Formula	Case	Method	Result	experimental value
zinc-blende ZnS	arsenic replacing sulfur (AsS), 1 in every 16 substituted	PBEsol	calculated widest gap in the density of states around E$_{F}$ 1.751 eV; calculated energy gap between occupied and unoccupied states 0.000 eV	undoped ZnS (β, F-43m): band gap = 3.6 eV (0 K)
L10 CuAu	-	PBE	formation energy per atom -0.06 eV atom⁻¹	formation enthalpy = -18 kJ/mol (at 320 K, by liquid tin solution calorimetry)